Simulation summary

Boltzmann equation in the hybrid HSE06 predicts that Cu3O4 (space group P4/m, #83) (temperature: 300) has a mean width of the phonons, as a share of their frequency, in HSE06 at 300 K of 0.8 % and a share of the lattice thermal conductivity that is tunnelling between modes at 300 K by the Boltzmann equation in HSE06 of 0.27 %.
strained cells' stresses (r2SCAN) gives SnAgCu2P7 (space group P21, #4) a longitudinal modulus, as AMSET was given it of 136 GPa.
In the lab, CaSO4 (Cmcm) shows a highest zone-centre phonon of 1160 cm⁻¹ (Raman). r2SCAN+rVV10, harmonic predicts that monazite-type CaSO4 (space group P21/c, #14) has a lowest optical phonon at Γ (negative if imaginary) by r2SCAN of 89 cm⁻¹, a highest phonon at Γ without the LO shift by r2SCAN of 1227 cm⁻¹, a lowest phonon among the waves that double the cell (negative if imaginary) by r2SCAN of 58 cm⁻¹, a most imaginary phonon (negative, or 0 if there is none) by r2SCAN of 0 cm⁻¹, a top of the phonon spectrum by r2SCAN of 1250 cm⁻¹ and a mean phonon frequency by r2SCAN of 493 cm⁻¹.
r2SCAN+U predicts that VMg4O5(110) (space group I4/mmm, #139) has a surface energy of 1.14 J/m².